{"formula": "zirconium(IV) sulfide (ZrS₂)", "sg": "P2₁/c", "case": "(001) surface, 12.4 Å thick film", "xc": "DFT-PBE", "VBM depth below vacuum [eV]": 5.31, "measured": "ZrS2 (P-3m1): ionisation energy = 6.9 eV (single crystal, (001) face, photoemission threshold)"}
{"formula": "CrMn₂O₆", "case": "Sb at the Cr position in a sheet, 1 of 4 replaced", "xc": "DFT-PBE", "remark": "doubtful", "substitution energy [eV]": 1.13}
{"formula": "Si₃CO₈", "sg": "C2", "case": "Al at the Si position (site 2 of 2), 1 of 12 replaced", "xc": "DFT-PBEsol", "substitution energy [eV]": 2.23}
{"formula": "BeGeAsP", "sg": "Pm", "xc": "DFT-PBE", "unit-cell parameter a [angstrom]": 6.541, "b-axis lattice constant [angstrom]": 3.781, "unit-cell edge length c [angstrom]": 6.558, "mass density [g cm⁻³]": 4.077, "average nearest-neighbor distance [angstrom]": 2.265, "mean separation ⟨d⟩ between germanium and its 4 closest neighbors [angstrom]": 2.420}
{"formula": "ordered W₀.₅Mo₀.₅S₂", "case": "neutral S vacancy (next to 2 Mo and 1 W) in a sheet, 36 atoms per supercell", "xc": "DFT-r2SCAN", "electron affinity (EA) [eV]": 4.77}
{"formula": "ferruccite (NaBF4)", "sg": "Cmcm", "case": "(001) surface, 13.7 Å film", "xc": "DFT-PBEsol", "VBM depth below vacuum [eV]": 9.24}
{"formula": "MgZn2Te3", "sg": "Imm2", "case": "(100) surface, 8.7 Å film", "xc": "DFT (LDA)", "VBM depth below vacuum [eV]": 5.60}
{"formula": "FeTeS(010) surface", "sg": "P2₁/c", "case": "11.8 Å thick film", "xc": "MACE-MPA-0 (machine-learned potential)", "surface formation energy [J m⁻²]": 0.23}
{"formula": "NbMoS₄", "sg": "P6̄m2", "case": "neutral O in an interstitial position, referenced to the elemental phases, 24 atoms per supercell, biaxial ε_∥ = +3% in (0001)", "xc": "DFT (LDA)", "remark": "doubtful: it includes the strain energy of another functional's geometry", "energy of formation [eV]": -1.20}
{"formula": "TaSiC₂(112̄0) surface", "sg": "R3m", "case": "9.6 Å thick film", "xc": "DFT-PBEsol", "workfunction [eV]": 4.08}
{"formula": "BaNi₂P₂", "sg": "I4/mmm", "xc": "DFT-PBE", "electronic density of states near the Fermi level (within about 0.2 eV) [states/eV per atom]": 0.737}
{"formula": "Sr₂HfRuO₆(100) surface", "sg": "I4/m", "case": "11.2 Å thick film", "xc": "DFT-r2SCAN", "net magnetization [μ_B/atom]": 0.20}
{"formula": "NbMoS2Se2", "sg": "P-6m2", "xc": "PBE+D3(BJ)", "unit-cell parameter a [angstrom]": 3.290, "unit-cell edge length c [angstrom]": 12.20}
{"formula": "BiSb₃Te₆", "sg": "P1", "case": "neutral Sb-on-Te antisite (site 4 of 6), 30 atoms per supercell", "xc": "vdW-DF-cx", "theoretical occupied-unoccupied gap [eV]": 0.000}
{"formula": "wurtzite magnesia(101̄0) surface", "sg": "P6₃mc", "case": "17.2 Å thick film", "xc": "DFT-r2SCAN", "electron affinity (EA) [eV]": 2.14, "measured": "MgO (rocksalt, Fm-3m): electron affinity = 0.85 eV (300 K)"}
{"formula": "ordered GaAs₀.₈Sb₀.₂", "sg": "R3m", "xc": "DFT-PBEsol", "remark": "without LO-TO splitting", "highest phonon wavenumber at q = 0 (without LO–TO splitting) [cm⁻¹]": 263}